Simulation summary

DFT-LDA run on ordered HfPtGe0.5Sn0.5 (space group R3m) (remark: doubtful: it includes the strain energy of another functional's geometry) finished: formation energy from the elements = -1.00 eV/atom
Stillinger-Weber (force field) run on HgZnCdSe3 (space group Cc), uniaxial strain ε = -2% along [010] finished: strain-induced change in total energy = 2.138 meV per atom, tension-positive uniaxial stress = -1.329 GPa
DFT (PBEsol) run on TaFeRu2 (space group P4/mmm) finished: average volume per atom = 13.7 Å3/atom
DFT (PBEsol) run on HP3-silicon disulfide, biaxially strained by -1.6% in the (001) plane finished: calculated bandgap energy = 2.79 eV
r²SCAN+rVV10 run on Cu2NiCo (space group P4/mmm) (remark: doubtful: it includes the strain energy of another functional's geometry) finished: Ni3Co–Cu3Co mixing energy (Pm-3m endmembers as reference) = 49.32 meV per atom
HSE06+BSE run on NH4Br (space group Imm2) finished: ground-state direct-exciton binding energy = 0.831 eV
DFT (PBEsol) run on Tl2H2I3Br (space group Fmm2), biaxially strained by -0.5% in the (001) plane finished: calculated min. direct gap = 1.627 eV
r2SCAN meta-GGA run on A15 Zr3Sn (space group Pm-3n) (remark: doubtful) finished: dimensionless electron–phonon coupling λel-ph = 1.125, electron MFP at 300 K = 1.175 nm
r2SCAN meta-GGA run on Ti3Ga (space group Pm-3n) finished: formation energy from the elements = -0.34 eV/atom
AM05 run on InGaPBi (space group P3m1) finished: lowest q = 0 optical phonon frequency ν_opt (minus sign if imaginary) = 35.71 1/cm
SevenNet-0 (machine-learned potential) run on Ta5TiCN5 (space group P3m1) finished: formation energy from the elements = -0.98 eV/atom
DFT (PBEsol) run on Y2S2Te (space group Immm) finished: lowest q = 0 optical phonon frequency ν_opt (minus sign if imaginary) = 34.09 1/cm
DFT (PBEsol) run on R-Nb2O5 (space group C2/m), -2% uniaxial strain along [001] finished: average volume per atom = 13.7 Å3/atom; vs expt.: unstrained Nb2O5 (C2/m): volume 14.64 Å³/atom (diffraction)
r2SCAN meta-GGA run on τ-MnAl (space group P4/mmm), +0.5% uniaxial strain along [100] finished: lowest q = 0 optical phonon frequency ν_opt (minus sign if imaginary) = 279.6 1/cm
MACE-MPA-0 (machine-learned potential) run on CoPd5GeSi2 (space group Amm2) finished: average volume per atom = 14.2 Å3/atom
PET-OMAD-S (machine-learned potential) run on AgCu8 (space group I4/mmm) finished: compression modulus = 147 GPa
r²SCAN+SOC run on LaZn2Sb (space group P4/mmm) finished: calculated bandgap energy = 0.00 eV
DFT (PBEsol) run on cesium telluride (Cs2Te) (space group Fm-3m) finished: lowest q = 0 optical phonon frequency ν_opt (minus sign if imaginary) = 52.80 1/cm
DFT (PBEsol) run on GaGe2Sb (space group I-42d), at 4.5 GPa (remark: without LO-TO splitting) finished: top zone-centre optical mode = 297 1/cm
HSE06 hybrid DFT run on Sr2BN2H (space group R-3m), on the lattice of Ba2BN2H finished: calculated min. direct gap = 3.829 eV
DFT-LDA run on BaNiZnBr6 (space group P312) finished: highest spin magnetic moment among all atomic sites = 1.316 μB
MACE-MPA-0 (machine-learned potential) run on Cs4Sr4AsPBi2 (space group I4mm) finished: θD^el = 126.9 K
DFT (PBEsol) run on CdIn2SiO6 (space group R3) finished: formation energy from the elements = -1.81 eV/atom
G0W0+BSE run on Na3HF2 (space group Immm), +1.6% [001] uniaxial strain, lateral dimensions fixed finished: ground-state direct-exciton binding energy = 1.927 eV, energy of the lowest optically active exciton = 7.307 eV, refractive index at 589 nm including excitonic effects = 1.468